Computed values

We ran rev-vdW-DF2 on ordered W0.5Mo0.5Te2 (No. 187) and found that its elastic constant C33 is 46.87 GPa, its elastic constant C44 is 20.87 GPa and its Poisson's ratio (Hill average) is 0.185.

When gallium aluminum arsenide (GaAl2As3) (No. 119) (biaxial ε_∥ = +2%, (001) plane) is calculated with GW (G0W0@PBE), the computed band gap is 1.57 eV.

We ran PW91 on ordered Sn0.5Ge0.5Se0.25Te0.75 (No. 8) (remark: doubtful: the gap is so narrow that the bands may be inverted) and found that its hole mass (harmonic mean over directions) is 0.354 m_e.

We ran DFT (r2SCAN) on InAlN2 (P3m1) and found that its volume is 12.9 Å³/atom.

Experimentally, unstrained La (Fm-3m) has a volume of 37.03 Å³/atom (diffraction). We ran PET-OMat-S (machine-learned potential) on hcp La (biaxial ε_∥ = +2%, (0001) plane) and found that its volume is 38.6 Å³/atom.

When ordered W0.5Mo0.5STe (No. 187) is calculated with PBE+D3(BJ), the volume is 20.3 Å³/atom.

When intermetallic ZrZn3 (No. 221) is calculated with PET-MAD-S 1.6 (machine-learned potential), the lowest optical phonon at the zone centre (negative if imaginary) is 111.4 cm⁻¹.

We ran DFT (PBEsol) on ordered MgS0.5Se0.5 (No. 115) (-1.6% uniaxial deformation along [001]) and found that its volume is 24.2 Å³/atom.